Calculated properties

With PET-MAD-S 1.6+D3(BJ) (machine-learned potential), we obtain for alpha-MgH₂ a volume per atom of 10 Å^3/atom. Experiment gives it a volume of 10.27 Å³/atom (diffraction).
Calculations on orthorhombic Co1 Fe1 (space group Cmmm) (-3% biaxial strain parallel to (001), zero out-of-plane strain) with revPBE yield a density of states within about 0.2 eV of the Fermi energy of 0.801 states/eV per atom, a DOS spin polarization near EF of -61.52 %, a maximum atom-resolved spin moment of 2.609 Bohr magnetons, an E_strained − E_unstrained of 33.15 meV atom⁻¹ and an average in-plane stress (σxx + σyy)/2 (tensile > 0) of -15.39 GPa. As measured, unstrained Co1 Fe1 (Pm-3m) has an ordered moment of 2.9 μB (for Fe).
Calculations on monoclinic Co1 Ni2 Pt1 Si4 (space group Pm) with PET-OMat-S (machine-learned potential) yield a compression modulus of 175 GPa.
With r2SCAN meta-GGA, we obtain for tetragonal O4 Pb3 Sn1 (space group I4mm) (remark: doubtful: it includes the strain energy of another functional's geometry) an energy relative to the P4mm ordering of -17.85 meV atom⁻¹.
Calculations on monoclinic As1 Cd2 P3 Sn2 (space group Cm) with GGA-PBE yield an energy relative to the C2 ordering of 25.11 meV atom⁻¹.
Calculations on rocksalt ZnO (space group Fm3̄m) ((001)-plane biaxial strain: +1.5%) with rigid-ion Morse (force field) yield a volume per atom of 9 Å^3/atom. Measurements on unstrained ZnO (P63mc) find a volume of 11.80 Å³/atom (diffraction).
Calculations on cubic Fe1 H6 Mg1 Pb1 (space group F4̄3m) (under 16 GPa pressure) with r2SCAN meta-GGA yield a theoretical direct band gap of 0.660 eV.
Calculations on rock-salt VC (space group Fm-3m) (at 3 GPa) with GGA-PBEsol yield a compression modulus of 338 GPa.
Calculations on coesite (SiO₂) (+2.25% biaxial strain parallel to (001), zero out-of-plane strain) with non-SCC DFTB (tight binding) yield an E_strained − E_unstrained of 9.414 meV atom⁻¹ and an average in-plane stress (σxx + σyy)/2 (tensile > 0) of 6.198 GPa.
With SCAN, we obtain for a freestanding sheet of Br3 Cl1 Cr2 I2 (ε_biax = +0.5% in plane) a magnetic moment of 0.8 μ_B/atom.
With MACE-MPA-0 (machine-learned potential), we obtain for orthorhombic Fe1 Mn1 Ni5 Pd1 (space group Amm2) (under uniaxial strain of -3.6% in the [010] direction) an E_strained − E_unstrained of 7.408 meV atom⁻¹ and a σ (uniaxial, tension positive) of -5.167 GPa.
Calculations on chalcopyrite CuGaSe₂ (space group I4̄2d) (+1.5% biaxial strain parallel to (001), zero out-of-plane strain) with MACE-MPA-0+D3(BJ) (machine-learned potential) yield an E_strained − E_unstrained of 4.243 meV atom⁻¹ and an average in-plane stress (σxx + σyy)/2 (tensile > 0) of 2.011 GPa.
With vdW-DF-cx, we obtain for orthorhombic N2 Nb1 Ti1 (space group Pmm2) an E_form of -1.7 eV atom⁻¹.
With PBE+U, we obtain for monoclinic Ca1 Mn4 O12 Tb3 (space group Pm) a volume per atom of 12 Å^3/atom.
Calculations on trigonal Mn1 S2 Zn1 (space group P3m1) with GGA-PBEsol (remark: doubtful: it includes the strain energy of another functional's geometry) yield an E_form of -0.6 eV atom⁻¹.
With GGA-PBE, we obtain for zincblende InP (under uniaxial strain of -2% in the [110] direction) a lowest q = 0 optical phonon frequency ν_opt (minus sign if imaginary) of 283.7 cm^-1.
Calculations on orthorhombic ordered Mg₀.₈Hg₀.₂Te (space group Imm2) with GGA-PBE yield a reciprocal of the direction-averaged inverse hole effective mass of 0.535 m₀, a G_VRH of 12.58 GPa, an E_Hill of 33.61 GPa, a νH of 0.336 and a longitudinal wave speed cL in a polycrystal of 3.381 km s⁻¹.
Calculations on orthorhombic Au1 Cd1 Sn8 (space group C222) with PET-OMat-S (machine-learned potential) yield a volume per atom of 27 Å^3/atom.
With GGA-PBE, we obtain for monoclinic B4 Co2 Fe1 Ni1 (space group Pm) (under 4 GPa pressure) a magnetic moment of 0.0 μ_B/atom.
Calculations on monoclinic B3 O6 Sb1 (space group C2) with SevenNet-l3i5 (machine-learned potential) yield a lowest q = 0 optical phonon frequency ν_opt (minus sign if imaginary) of 117.9 cm^-1.
With PET-OMAD-S (machine-learned potential), we obtain for orthorhombic Ta2 W1 (space group Fmmm) a volume per atom of 17 Å^3/atom.
With r2SCAN meta-GGA, we obtain for TlSe (space group P63/mmc) a density of states within about 0.2 eV of the Fermi energy of 0.504 states/eV per atom and a Fermi velocity averaged over the Fermi surface of 5.713 10⁵ m/s.
Calculations on W2Mo2S3Se5 (space group P3m1) (-3% biaxial strain in the (0001) plane, other dimensions held) with HSE06@PBE yield a theoretical band-gap energy of 1.0 eV.
Calculations on NaLaTi2O6 (space group P4/mmm) (+1.6% uniaxial strain along [110], other dimensions held) with PET-OMAD-S+D3(BJ) (machine-learned potential) yield an E_strained − E_unstrained of 2.760 meV atom⁻¹ and a σ (uniaxial, tension positive) of 4.575 GPa.